{"compound": "In3PAsSb", "space_group": "Imm2", "method": "BLYP", "theoretical E_g [eV]": 0.00}
{"compound": "β-Ge3N4", "space_group": "P63/m", "method": "HSE06@PBE", "theoretical E_g [eV]": 3.30}
{"compound": "ordered Sn0.5Ge0.5O2", "space_group": "Cmmm", "method": "PBE", "theoretical E_g [eV]": 0.70}
{"compound": "scandium indium oxide (ScInO3)", "space_group": "R-3", "method": "WC", "theoretical E_g [eV]": 3.20}
{"compound": "SnC2O6", "space_group": "C2", "method": "vdW-DF-cx", "theoretical E_g [eV]": 2.70}
{"compound": "ScGe2SbTe5", "space_group": "P3m1", "system": "-2% equibiaxial strain in (0001)", "method": "revTPSS", "theoretical E_g [eV]": 0.32}
{"compound": "Na3TaSe4", "space_group": "I-43m", "method": "HSE06@PBE", "theoretical E_g [eV]": 2.58}
{"compound": "rock-salt zinc monoxide", "space_group": "Fm-3m", "system": "+4.5% biaxial (001) strain at constant perpendicular cell length", "method": "PBE+D3(BJ)", "theoretical E_g [eV]": 0.41, "observed": "unstrained ZnO (hexagonal): band gap 3.2 eV (300 K, direct)"}
{"compound": "ordered W0.5Mo0.5Se0.75S0.25Te", "system": "two-dimensional structure, biaxially strained in plane by +1%", "method": "GLLB-SC", "theoretical E_g [eV]": 1.58}
{"compound": "tungsten molybdenum oxide (W2MoO9)", "space_group": "Cmmm", "system": "+2% equibiaxial strain in (001)", "method": "rSCAN", "theoretical E_g [eV]": 0.51}
{"compound": "Ag3Pd3Sn2", "space_group": "Pmm2", "method": "AM05", "theoretical E_g [eV]": 0.00}
{"compound": "SiO2", "space_group": "P6222", "method": "HSE06@PBE", "theoretical E_g [eV]": 7.36, "observed": "SiO2 (amorphous): band gap 9.3 eV (photoconductivity)"}
{"compound": "MnSbS3", "space_group": "R-3", "method": "HSE06", "theoretical E_g [eV]": 0.35}
{"compound": "ordered AlP0.75As0.25", "space_group": "Amm2", "method": "HSE06", "theoretical E_g [eV]": 2.06}
{"compound": "ordered W0.5Mo0.5S1.5Se0.5", "space_group": "P3m1", "method": "GW (G₀W₀@PBEsol)", "theoretical E_g [eV]": 1.11}
{"compound": "ordered Sn0.25Ge0.75Se0.75Te0.25", "space_group": "Pm", "system": "-1.5% equibiaxial strain in (001)", "method": "GLLB-SC", "theoretical E_g [eV]": 0.51}
{"compound": "barium chromium antimonide (BaCrSb2)", "space_group": "I4/mmm", "system": "uniaxially strained by +2.4% along [100], zero transverse strain", "method": "PBE", "theoretical E_g [eV]": 0.00}
{"compound": "ordered Zr0.5Hf0.5O2", "space_group": "P-4m2", "system": "-1% equibiaxial strain in (001)", "method": "HSE06@PBE", "theoretical E_g [eV]": 6.34}
{"compound": "ordered Hg0.5Zn0.5S0.5Se0.5", "space_group": "R3m", "method": "revPBE", "theoretical E_g [eV]": 0.25}
{"compound": "PbSiP2", "space_group": "P3m1", "method": "HSEsol", "theoretical E_g [eV]": 0.69}
{"compound": "MgZnO2", "space_group": "P3m1", "system": "+2% uniaxial strain along [0001], other dimensions held", "method": "HSE06@PBE", "theoretical E_g [eV]": 3.31, "observed": "MgZnO2 (alloy, P63mc): band gap 4.5 eV (film)"}
{"compound": "SnPBr", "space_group": "P3m1", "method": "LDA", "theoretical E_g [eV]": 0.50}
{"compound": "LiTi2Se4", "space_group": "Fd-3m", "method": "GFN1-xTB (tight binding)", "theoretical E_g [eV]": 0.00}
{"compound": "WMoSe2Te2", "space_group": "P3m1", "system": "at 1.5 GPa", "method": "GW (G₀W₀@PBE)", "remark": "doubtful", "theoretical E_g [eV]": 0.40}
{"compound": "titanium vanadium oxide (TiVO4)", "space_group": "Pmn21", "system": "+1.5% biaxial (001) strain at constant perpendicular cell length", "method": "PBE+U", "theoretical E_g [eV]": 1.27}
{"compound": "GaB3N2As2", "space_group": "R3m", "method": "GFN1-xTB (tight binding)", "remark": "doubtful: so small a gap may close between the k-points", "theoretical E_g [eV]": 0.08}
{"compound": "HfSnSiO6", "space_group": "P2", "system": "under 4.5 GPa pressure", "method": "HSE06@PBE", "theoretical E_g [eV]": 5.33}
{"compound": "ZB indium monophosphide", "system": "+1% equibiaxial strain in (001)", "method": "GLLB-SC", "theoretical E_g [eV]": 1.35, "observed": "unstrained InP (zincblende, F-43m): band gap 1.29 eV (300 K)"}
{"compound": "SnSi9", "space_group": "Imm2", "system": "on the lattice of GeSi9", "method": "GFN1-xTB (tight binding)", "theoretical E_g [eV]": 0.15}
{"compound": "rock-salt lead monoselenide", "space_group": "Fm-3m", "method": "PBEsol", "theoretical E_g [eV]": 0.18, "observed": "band gap 0.26 eV (halite, 298 K)"}
{"compound": "ordered W0.5Mo0.5S2", "system": "two-dimensional structure, biaxially strained in plane by +1.5%", "method": "WC", "theoretical E_g [eV]": 1.38}
{"compound": "ordered In0.5Al0.5P", "space_group": "R3m", "system": "fixed GaAlP2 cell", "method": "HSE06@PBE", "theoretical E_g [eV]": 1.79, "observed": "In0.5Al0.5P (alloy, F-43m): smallest direct gap 2.69 eV (film, 5 K)"}